Compound & Symmetry & System & Theory & Remark & Result & observed \\
\hline
ZrBa2Se2S2 & I4/mmm & - & HSE06 & - & theoretical smallest direct gap 1.17 eV; theoretical fundamental gap including spin–orbit effects 1.07 eV; crystallographic density D_x 4.79 g/cm³; energy above the convex hull of competing phases -24 meV/atom & - \\
Ti6Zr4Cs8Si6O35Te & P1 & - & r2SCAN & - & crystallographic density D_x 4.09 g/cm³; energy above the convex hull of competing phases 50 meV/atom; cohesive energy E_c 6.13 eV atom⁻¹ & - \\
MnP-type platinum monogermanide & Pnma & (011) face & RPBE & on (011), next to Pt & RPBE energy barrier for dissociative chemisorption of H2(g) 0.86 eV; RPBE energy of the H2 dissociation transition state relative to the gas-phase molecule and clean surface 0.86 eV; RPBE energy of H2 fragments coadsorbed on neighboring sites 0.70 eV & - \\
tetragonal dimolybdenum boride & I4/mcm & - & r2SCAN & - & cell volume per atom 12.2 Å^3/atom & volume = 12.15 Å³/atom (diffraction) \\
Zr2CrAl3 intermetallic & R-3m & - & r2SCAN & - & cell volume per atom 17.7 Å^3/atom & - \\
copper aluminum chromium sulfide (CuAl2Cr3S8) & R3m & (11-20) face & r2SCAN & - & γ_surf 0.86 J/m² & - \\
tantalum vanadium tungsten sulfide (Ta6V13WS38) & P-3 & - & r2SCAN & - & cell volume per atom 19.1 Å^3/atom & - \\
dysprosia & P-3m1 & - & r2SCAN, harmonic & - & lowest Γ-point optical phonon frequency (r2SCAN, negative if imaginary) 107 cm^-1; maximum Γ-point phonon frequency ω_max (r²SCAN, no non-analytic term correction) 515 cm^-1; lowest cell-doubling phonon frequency (r2SCAN, negative if imaginary) 63 cm^-1; wavenumber of the largest imaginary mode at the r²SCAN level (written as negative, 0 if absent) 0 cm^-1; phonon cutoff frequency from r2SCAN 631 cm^-1; r2SCAN phonon frequency averaged over all modes 302 cm^-1 & Dy2O3 (Ia-3): highest zone-centre phonon = 589 cm⁻¹ (powder, Raman) \\
malayaite (SnCaSiO5) & - & - & HSE06 & - & theoretical E_g 5.33 eV & - \\
lanthanum vanadium oxide (LaV3O9) & Pna2_1 & - & PBEsol & - & crystallographic density D_x 5.18 g/cm³; energy above the convex hull of competing phases 110 meV/atom & - \\
Ti2CsOTe2 & P4/mmm & - & r2SCAN+rVV10 & - & crystallographic density D_x 5.48 g/cm³; cohesive energy E_c 4.80 eV atom⁻¹; density of states at the Fermi level 0.09 per eV per atom & - \\
NbMnCo2 intermetallic & Fm-3m & - & r2SCAN & - & magnetization M 1.51 Bohr magnetons per atom & - \\
sodium copper tantalum sulfide (NaCuTa2S4) & R3m & - & HSEsol & - & ΔH_f -1.19 eV atom⁻¹ & - \\
Zr3Ta2N4 & P63/mmc & dilute Cu solute & r2SCAN & - & copper heat of solution 1.79 eV; enthalpy of solution of Cu at saturation 1.79 eV; Cu impurity relaxation volume Ω_rel 0.0 Å3; excess of the dissolution enthalpy at saturation over its element-referenced value 0.00 eV & - \\
Sn7InMoMg7Sb16 & P1 & - & r2SCAN+rVV10 & - & ΔH_f -0.10 eV atom⁻¹ & - \\
Ca6NaCsGe2As2 & P2/m & - & r2SCAN & - & surface area fraction of the dominant form on the equilibrium crystal shape 73 %; Wulff shape flatness 5.04; particle elongation (Gibbs–Wulff construction) 1.04; formation energy ΔE_f for a 5 nm crystallite -0.773 eV atom⁻¹ & - \\